compound	space group	case	observed	functional	remark	result
alpha-WO3	#129	-	volume = 13.83 Å³/atom (diffraction)	PBEsol	-	volume 14 Å³/atom
PtCoSi	F-43m	-	-	MACE-MPA-0 (machine-learned potential)	-	volume 14 Å³/atom
rhombohedral BiSbAs2	#160	+0.5% uniaxial strain along [1-100]	-	r²SCAN+D3(BJ)	-	mean transverse strain -0.169 %
hexagonal diamond Si	#194	-3% biaxial strain in the (10-10) plane	-	PBEsol	-	energy relative to the unstrained cell 24.68 meV/atom; mean in-plane stress, positive in tension -6.582 GPa
orthorhombic Ta-W compound TaW3	#71	-	-	SevenNet-0 (machine-learned potential)	-	volume 17 Å³/atom
tetragonal ordered Cd0.25Zn0.75Te	#115	+1.6% biaxial strain in the (001) plane, other dimensions held	-	LDA	-	theoretical band gap 0.9 eV
WCo2	Fd-3m	-	-	HSE06	-	density of states within about 0.2 eV of the Fermi level 0.323 states/eV per atom; spin polarisation near the Fermi level 14.75 %; largest spin moment on one atom 2.119 μB
monoclinic ordered CsCuTe0.75Se0.25	#8	-	-	MS-B86bl	doubtful: it includes the strain energy of another functional's geometry	energy of mixing from CsCuSe and CsCuTe in the Cmcm structure 3.132 meV/atom
BaCa2Zn2	Cmmm	-	-	r²SCAN+SOC	-	formation energy -0.2 eV/atom
trigonal RbCdInBr6 (rubidium cadmium indium bromide)	#149	-	-	HSE06	-	theoretical band gap 3.9 eV
monoclinic In3PS3	#8	-	-	PET-OMAD-S (machine-learned potential)	-	formation energy -0.4 eV/atom
tetragonal ordered Ir3Si0.5Ge0.5	#121	+1.5% uniaxial strain along [001]	-	HSE06	-	density of states within about 0.2 eV of the Fermi level 0.433 states/eV per atom; energy relative to the unstrained cell 4.010 meV/atom; uniaxial stress, positive in tension 6.143 GPa
trigonal BaFe2O6 (barium iron oxide)	#162	-	-	MGGAC	not the ground state	magnetic moment 0.7 μB/atom
triclinic MgGa2Se3Te	#1	-	-	LDA	-	theoretical smallest direct gap 1.600 eV
Li2SrSiO4	I-42m	-	-	r²SCAN	-	volume 11 Å³/atom
ZrSiO4	I-4	on the lattice of TiSiO4	unstrained ZrSiO4 (body-centred tetragonal, I41/amd): band gap = 6.5 eV (approximate)	HSE06	-	theoretical band gap 6.7 eV